{"formula": "CoNiB", "sg": "Fmmm", "xc": "r2SCAN+rVV10", "V/N [Å³ per atom]": 8.5}
{"formula": "BeCdGe2Sb4", "sg": "I-4", "xc": "r2SCAN", "V/N [Å³ per atom]": 28.4}
{"formula": "cesium yttrium copper telluride CsY₃Cu₂Te₆", "sg": "C2/m, No. 12", "xc": "HSE06", "V/N [Å³ per atom]": 33.3}
{"formula": "rhodium aluminum germanide RhAlGe", "sg": "P2₁/m, No. 11", "xc": "r2SCAN", "V/N [Å³ per atom]": 16.5}
{"formula": "Sr2RhO4", "sg": "I41/acd", "xc": "r2SCAN", "V/N [Å³ per atom]": 13.7}
{"formula": "LiZnCl3", "sg": "C2/m", "xc": "r2SCAN+rVV10", "V/N [Å³ per atom]": 22.7}
{"formula": "AuMn₆As₇O₂₄", "sg": "P2₁/m, No. 11", "xc": "r2SCAN+U", "V/N [Å³ per atom]": 13.0}
{"formula": "FeSbS", "sg": "P2₁/c, No. 14", "experiment": "volume = 16.63 Å³/atom (diffraction)", "xc": "r2SCAN+rVV10", "V/N [Å³ per atom]": 16.3}
{"formula": "Li2In3SbO8", "sg": "P4332", "xc": "r2SCAN", "V/N [Å³ per atom]": 12.8}
{"formula": "ScTeSe₂", "sg": "Cmcm, No. 63", "xc": "r2SCAN+D4", "V/N [Å³ per atom]": 23.3}
{"formula": "Ni₂₄Ge₈C", "sg": "Pm3̄m, No. 221", "case": "no spin", "xc": "r2SCAN", "V/N [Å³ per atom]": 11.0}
{"formula": "Ba₆Na₂Si₄O₁₅", "sg": "P2₁/c, No. 14", "xc": "r2SCAN", "V/N [Å³ per atom]": 15.2}
{"formula": "platinum tin silicide Pt₅SnSi", "sg": "P4/mmm, No. 123", "xc": "r2SCAN", "V/N [Å³ per atom]": 15.9}
{"formula": "Ta₁₂Zr₁₂C₁₈F", "sg": "C2/m, No. 12", "case": "no spin", "xc": "r2SCAN", "V/N [Å³ per atom]": 13.5}
{"formula": "intermetallic Ta₇Co₆", "sg": "R3̄m, No. 166", "xc": "r2SCAN", "V/N [Å³ per atom]": 14.2}
{"formula": "potassium indium selenide KInSe₂", "sg": "I4̄2d, No. 122", "experiment": "KInSe2 (C2/c): volume = 31.17 Å³/atom (diffraction)", "xc": "r2SCAN", "V/N [Å³ per atom]": 32.8}
{"formula": "In₂Sb₂Te₅", "sg": "P3̄m1, No. 164", "xc": "rev-vdW-DF2", "V/N [Å³ per atom]": 31.8}
{"formula": "fluorite calcium fluoride", "experiment": "volume = 13.58 Å³/atom (diffraction)", "xc": "PBE0", "V/N [Å³ per atom]": 13.6}
{"formula": "titanium triselenide (TiSe₃)", "sg": "P2₁/m, No. 11", "xc": "rev-vdW-DF2", "V/N [Å³ per atom]": 21.3}
{"formula": "strontium nickel phosphide SrNi₂P₂", "sg": "I4/mmm, No. 139", "xc": "r2SCAN+rVV10", "V/N [Å³ per atom]": 16.5}
{"formula": "calcium gallium nitride Ca₅Ga₂N₄", "sg": "Cmce, No. 64", "xc": "r2SCAN", "V/N [Å³ per atom]": 17.4}
{"formula": "thiospinel CuIr2S4", "sg": "Fd-3m", "experiment": "volume = 17.05 Å³/atom (295 K, diffraction)", "xc": "r2SCAN+rVV10", "V/N [Å³ per atom]": 16.9}
{"formula": "Zn2V4O9", "sg": "C2/c", "xc": "r2SCAN+U+rVV10", "V/N [Å³ per atom]": 10.1}
{"formula": "Li4La3Au4", "sg": "Immm", "xc": "r2SCAN", "V/N [Å³ per atom]": 22.4}